Ag3TaS4 (P-43m); r²SCAN; shear modulus μ 11 GPa; E-modulus 28 GPa
Ba3Sb2S7 (P1); HSE; theoretical smallest valence-to-conduction band separation at the same k-point 2.43 eV; bandgap calculated with spin–orbit coupling (SOC) 2.35 eV
mercury cadmium selenide (HgCd$_{2}$Se$_{3}$) (Cc); G0W0@r2SCAN (with r2SCAN's spin-orbit coupling added); theoretical smallest direct gap from G0W0 with spin-orbit coupling 0.78 eV; theoretical offset of the smallest direct gap above the band gap in G0W0 with SOC 0.00 eV
indium tungsten oxide (In$_{6}$WO$_{12}$) (R$\bar{3}$); HSEsol; theoretical band gap E$_{g}$ 3.83 eV
magnesium cadmium sulfide (Mg$_{2}$CdS$_{3}$) (Fdd2); r2SCAN, averaged at 300 K, over all directions; average effective mass of holes 1.55 m_0
ordered Fe$_{7}$Ga$_{0.5}$Al$_{0.5}$ (Cmmm); r²SCAN; ΔH$_{f}$ -0.06 eV per atom
yttrium aluminum silicide (Y$_{2}$Al$_{3}$Si) (Pmm2); r²SCAN; cell volume per atom 21.1 Å³ per atom
Sc2GeS (I41/amd), (001) surface; r2SCAN+rVV10; surface energy σ 0.98 J/m^2
α-Bi2O3 (P21/c), (010) surface; r2SCAN+D3; ionization energy (IE) calculated with a semilocal XC functional 5.19 eV; electron affinity (semilocal DFT) 2.49 eV
intermetallic ZrPt (Pm$\bar{3}$m); r²SCAN; cell volume per atom 18.7 Å³ per atom; vs lab value: volume = 18.13 Å³/atom (diffraction)
lead zirconium oxide (PbZrO$_{4}$) (P2/c); r²SCAN; electron self-trapping energy 0.23 eV; electron polaron level below the CBM 1.20 eV; electron self-trapping energy at a metal or metalloid site 0.23 eV
Mo$_{2}$O$_{36}$Sc$_{18}$Te (P$\bar{3}$); r2SCANh; ΔH$_{f}$ -3.46 eV per atom
Ba$_{8}$Ca$_{7}$CdF$_{56}$Mo$_{8}$ (P1), (01$\bar{1}$) surface; r2SCAN+U; surface energy σ 0.53 J/m^2
yttrium iron chromium oxide (Y$_{2}$FeCrO$_{6}$) (P2$_{1}$/c); r2SCAN+rVV10; maximum local magnetic moment 3.85 μB; magnetic polarization J 0.21 T; magnetic energy difference ΔE = E$_{other}$ − E$_{FM}$ (lowest-energy other order) -80 meV per magnetic atom
BGe$_{2}$Ru$_{3}$Zr$_{3}$ (P$\bar{6}$2m), (10$\bar{1}$0) surface; r²SCAN; work function Φ 4.12 eV
barium lutetium telluride (BaLu$_{2}$Te$_{4}$) (Pnma); HSE; theoretical band gap E$_{g}$ 1.35 eV
Cu5S4 (I-42m), (101) surface; r²SCAN; work function Φ 5.96 eV
C$_{4}$H$_{6}$O$_{3}$ (P2$_{1}$/c); r2SCAN+rVV10; total magnetic moment per atom 0.00 μB/atom
Bi2O2Se (I4/mmm); HSE; theoretical smallest valence-to-conduction band separation at the same k-point 2.19 eV; bandgap calculated with spin–orbit coupling (SOC) 0.86 eV
TiTaC2 (P4/mmm), dilute Al solute; r²SCAN; enthalpy of solution of Al substituting for C 4.43 eV; solution energy of Al on the C site at saturation 4.74 eV; volume change per Al atom substituting for C 11.1 Å³
aluminum molybdenum oxide (AlMo$_{2}$O$_{6}$) (P4$_{2}$/mnm); HSE; theoretical band gap E$_{g}$ 0.94 eV
triple perovskite barium cobalt niobate, (01$\bar{1}$2) surface; r²SCAN; E$_{vac}$ − E$_{VBM}$ 4.14 eV
Li$_{2}$Mn$_{2}$O$_{12}$P$_{3}$ (P2$_{1}$/c); r2SCAN+U; bulk modulus 71 GPa
cadmium aluminum bismuth telluride (CdAlBiTe) (R3m); r²SCAN; bulk modulus 42 GPa